Task: estimate the MS2 result for LaCrO3 [Pm-3m] (on the lattice of LaVO3).
Answer: maximum local spin moment 2.666 μB
In experiments on unstrained LaCrO3 (Pnma), the ordered moment is 2.49 μB (powder, for Cr, neutron diffraction).

Task: estimate the PBE result for B2 ZrRu [Pm-3m].
Answer: bulk modulus 183 GPa

Q: What does GW (G₀W₀@PBEsol) give for Sc2Ge2S5 [P-3m1]?
A: The computed lowest direct bandgap is 1.242 eV.

Q: What does r2SCAN give for BaMnO3 [R3m] (ε_biax = +4.5% in the (0001) plane) (remark: doubtful)?
A: The electron effective mass m* is 5.77 m_0.

Q: What does revPBE give for SrBaTi2O6 [Amm2]?
A: The atomic volume is 13.2 Å³ per atom.

Task: estimate the LDA result for La2NF2Br [P-6m2] (lattice fixed to that of Y2NF2Br).
Answer: average nearest-neighbor distance 2.344 angstrom and avg. 1NN shell distance (La site) 2.268 angstrom

Task: estimate the GFN1-xTB (tight binding) result for In3GaN4 [Pm].
Answer: atomic volume 16.1 Å³ per atom

Q: What does rev-vdW-DF2 give for AgInClBr [Amm2]?
A: The atomic volume is 27.8 Å³ per atom.